Calculated properties

CsGeSbI₆ (space group P312) (under an applied pressure of 4 GPa) was studied in HSE, where its calculated minimum direct band gap equals 2.663 eV.

Within SevenNet-0 (machine-learned potential), rubidium auride (space group Fm-3m) is found to have a volume of 47.2 Å3/atom. In the lab, RbAu (Pm-3m) shows a volume of 34.64 Å³/atom (diffraction).

AlIn₅P₆ (space group P-31m) was studied in GGA-PBEsol, where its density of states N(E) averaged over approximately EF ± 0.4 eV equals 0.355 states/eV per atom, its isotropic shear modulus μ (Hill approximation) equals 29.90 GPa, its E_VRH equals 80.35 GPa, its highest Gamma-point phonon wavenumber of the calculated cell equals 273.5 cm⁻¹, its VRH Poisson's ratio equals 0.344 and its longitudinal sound speed in the polycrystalline material equals 4.790 km s⁻¹.

Within GGA-PBEsol, In2O3 (space group Pnnm) (remark: without LO-TO splitting) is found to have a top zone-centre optical mode of 907 cm⁻¹. Measurements on In2O3 (cubic bixbyite, Ia-3) find a highest zone-centre phonon of 628 cm⁻¹ (powder, 300 K, Raman scattering).

Within DFT-LDA, BaSr5Si2O10 (space group Fmm2) (-3.6% biaxial strain in the (001) plane, other dimensions held) is found to have a calculated band gap Eg of 3.69 eV.

Within HSEsol, Mg₂NiCu (space group P4/mmm) is found to have a calculated band gap Eg of 0.00 eV.

Within r²SCAN+SOC, YC2 (space group C2/m) is found to have a density of states N(E) averaged over approximately EF ± 0.2 eV of 0.095 states/eV per atom.

Hf₃Nb₅Ru₄ (space group I4/mmm) (uniaxial strain ε = -2% along [001]) was studied in r²SCAN (remark: without LO-TO splitting), where its top zone-centre optical mode equals 234 cm⁻¹.

Y₄Te₃Se₃S (space group C2) was studied in MACE-MPA-0 (machine-learned potential) (remark: doubtful: the cell and its end members may not have kept one structure), where its Y₄Te₃S₄–Y₄Te₃Se₄ mixing energy (C2/m endmembers as reference) equals 8.410 meV/atom.

Within BLYP, RbLiSnCl6 (space group P312) is found to have a one-third of the trace of the high-frequency dielectric tensor of 2.635, a static refractive index n(0) averaged over directions of 1.623 and a signed birefringence (nε − nω) of -0.081.

Within rVV10, CoCuCrS₄ (space group P222) is found to have a Cu₂CrS₄–Co₂CrS₄ mixing energy (P-42m endmembers as reference) of 6.681 meV/atom and a VRH Poisson's ratio of 0.299.

Within optB88-vdW, Sr₂GaNbO₆ (space group Fm-3m) is found to have a volume of 12.7 Å3/atom.

BeAg₂PbTe₃Se (space group P1) was studied in GGA-PBEsol, where its min. optical phonon freq. at Γ (imag. as negative) equals 30.90 cm⁻¹.

Within GGA-PBEsol, Cd₂Zn₄TeSSe₄ (space group P1) is found to have a mean separation ⟨d⟩ between tellurium and its 4 closest neighbors of 2.639 Å.

Nb₄TiCN₄ (space group P-6m2) was studied in r²SCAN, where its density of states N(E) averaged over approximately EF ± 0.2 eV equals 0.446 states/eV per atom.

RbScSe₂ (space group R-3m) was studied in WC, where its enthalpy of formation equals -1.62 eV/atom.

WSSe (space group P-6m2) (+1.2% shear strain between [1-100] and [0001]) was studied in HSE06+D3, where its calculated band gap Eg equals 1.30 eV. Experimentally, WSSe (P3m1) has an optical gap of 1.89 eV (film, 1 layer, 4 K, reflectance contrast and photoluminescence).

AuCu₂SbS₄ (space group I-42m) (uniaxial strain ε = -1% along [001]) was studied in HSEsol (remark: doubtful), where its calculated minimum direct band gap equals 0.466 eV.

GaAl₂B₂N₅ (space group R3m) was studied in GGA-PBEsol (remark: without LO-TO splitting), where its top zone-centre optical mode equals 1182 cm⁻¹.

Lu2YBiO6 (space group R3) was studied in r²SCAN+rVV10, where its volume equals 14.3 Å3/atom.

Within r²SCAN, Si₃Ge₂Sn (space group I-4m2) is found to have a unit cell dimension a of 4.019 Å, a unit cell dimension c of 17.15 Å, a ρ of 4.176 g cm⁻³, a ⟨dNN⟩ of 2.437 Å, a shortest Sn nearest-neighbour distance of 2.588 Å and a longest center-to-vertex distance in the Sn coordination polyhedron of 2.588 Å.

LuScB₂O₆ (space group R-3) (+1% uniaxial deformation along [0001], cell otherwise fixed) was studied in GGA-PBEsol (remark: without LO-TO splitting), where its top zone-centre optical mode equals 1222 cm⁻¹.

WPtCd (space group P4/nmm) (+1.5% isotropic strain within the (001) plane) was studied in r²SCAN (remark: without LO-TO splitting), where its top zone-centre optical mode equals 207 cm⁻¹.

Within r²SCAN, ordered Zr₀.₅Ti₀.₅Zn₂ (space group F-43m) (+2.25% isotropic strain within the (001) plane) is found to have a ρ of 6.857 g cm⁻³, a ⟨dNN⟩ of 2.694 Å, a shortest Ti nearest-neighbour distance of 2.959 Å, a longest center-to-vertex distance in the Ti coordination polyhedron of 3.159 Å and an εzz (z normal to the (001) plane) of -1.460 %.

Within rSCAN, ZnO (space group F-43m) (+2.4% uniaxial strain along [001], other dimensions held) is found to have a calculated band gap Eg of 1.08 eV. In the lab, unstrained ZnO (zinc blende, F-43m) shows a band gap of 3.27 eV.

Within PET-MAD-S 1.6 (machine-learned potential), CaScTaIr2 (space group I-4m2) is found to have an enthalpy of formation of -0.66 eV/atom.

Within GGA-PBEsol, Sc3ZrAs2 (space group P-4m2) (on the lattice of Sc3ZrSb2) is found to have a ρ0 × λ (∥ c) of 47.97 10⁻¹⁶ Ω m².

Within DFT-LDA, ordered BiSbSe₀.₅S₀.₅Te₂ (space group P2/m) is found to have a BiSbSeTe₂–BiSbSTe₂ mixing energy (P2/m endmembers as reference) of 3.328 meV/atom, an isotropic shear modulus μ (Hill approximation) of 23.98 GPa, an E_VRH of 59.85 GPa, a highest Gamma-point phonon wavenumber of the calculated cell of 182.9 cm⁻¹ and a VRH Poisson's ratio of 0.248.

Within DFT-LDA, BaAuP (space group P6₃/mmc) is found to have a density of states N(E) averaged over approximately EF ± 0.2 eV of 0.172 states/eV per atom.

Within GGA-PBEsol, ScTaN2O (space group Pmc21) (on the lattice of YTaN2O) is found to have a calculated minimum direct band gap of 1.604 eV.

Within Stillinger-Weber (force field), ordered ZnSe₀.₂Te₀.₈ (space group I-4) is found to have an isotropic shear modulus μ (Hill approximation) of 24.67 GPa, an E_VRH of 65.34 GPa, a stiffness matrix element C11 of 92.61 GPa, a stiffness matrix element C12 of 46.69 GPa, a stiffness matrix element C13 of 48.24 GPa and a stiffness matrix element C33 of 86.54 GPa.

Within GAM, YPdAuAg (space group I-4m2) is found to have a density of states N(E) averaged over approximately EF ± 0.2 eV of 0.532 states/eV per atom, a Fermi-surface average of vF of 4.496 10⁵ m/s, a ħω_p (directional average) of 4.498 eV, an in-plane Drude plasma frequency of 4.753 eV, a Drude ħω_p (c-axis component) of 3.938 eV and a ρ × λ (directional average) of 14.25 10⁻¹⁶ Ω m².